First-principles data

In the lab, Ni2B (I4/mcm) shows a volume of 8.82 Å³/atom (diffraction). Within DFT (r2SCAN), orthorhombic Ni2B [Pnma] is found to have a volume of 8.7 Å³ per atom. monoclinic MgCu2SiSe2S2 [C2] was studied in hybrid DFT (HSE06), where its volume equals 20.5 Å³ per atom. Within DFT (r2SCAN), Mg2GaPN4 [Pmn21] is found to have a volume of 11.0 Å³ per atom. tetragonal MnYSi [P4/nmm] was studied in DFT (r2SCAN), where its volume equals 19.3 Å³ per atom. Within r2SCAN+rVV10, tetragonal In3AgP2Te2 [P-4m2] is found to have a volume of 29.2 Å³ per atom. Within r2SCAN+rVV10, orthorhombic In2MgGeN4 [Pmn21] is found to have a volume of 13.5 Å³ per atom. Sc2Zr5O13 [P1] was studied in DFT (r2SCAN), where its volume equals 11.5 Å³ per atom. trigonal Bi3Ca9N2 [P-3m1] was studied in DFT (r2SCAN), where its volume equals 25.9 Å³ per atom. Cu6SnWS8 [F-43m] was studied in DFT (r2SCAN), where its volume equals 19.7 Å³ per atom. trigonal InZnON [P3m1] was studied in DFT (r2SCAN), where its volume equals 13.9 Å³ per atom. orthorhombic Be4Pr3Si4 [Immm] was studied in DFT (r2SCAN), where its volume equals 17.7 Å³ per atom. In experiments on V9O17 (P-1), the volume is 9.96 Å³/atom (diffraction). Magnéli phase V9O17 was studied in r2SCAN+U, where its volume equals 10.0 Å³ per atom. triclinic Na4Fe(As3O9)2·4H2O [P-1] was studied in r2SCAN+U, where its volume equals 11.9 Å³ per atom. Within DFT (r2SCAN), Sc3ReO [R-3c] is found to have a volume of 16.1 Å³ per atom. Within r2SCANh, wurtzite-stannite Cu2ZnGeS4 [Pmn21] is found to have a volume of 18.6 Å³ per atom. As measured, AlCsF4 (P-62m) has a volume of 16.12 Å³/atom (diffraction). hexagonal AlCsF4 [P-62m] was studied in DFT (r2SCAN), where its volume equals 16.0 Å³ per atom. hexagonal AlPtSc [P-62m] was studied in DFT (r2SCAN), where its volume equals 17.5 Å³ per atom. hexagonal BiInPt2 [P-6m2] was studied in DFT (r2SCAN), where its volume equals 21.6 Å³ per atom. Within DFT (r2SCAN), κ-CoW4Hf9 is found to have a volume of 19.6 Å³ per atom. trigonal VZrCl6 [P-31c] was studied in r2SCAN+U+rVV10, where its volume equals 24.6 Å³ per atom. Within DFT (r2SCAN), trigonal MgGeTeO6 [P-31c] is found to have a volume of 10.8 Å³ per atom. In experiments on SnAuLu (F-43m), the volume is 23.58 Å³/atom (diffraction). Within DFT (r2SCAN), half-Heusler SnAuLu is found to have a volume of 24.1 Å³ per atom. La3AsO [Pm-3m] was studied in r2SCAN+rVV10, where its volume equals 23.7 Å³ per atom. tetragonal Hg2CuBSe4 [I-4] was studied in DFT (r2SCAN), where its volume equals 22.4 Å³ per atom.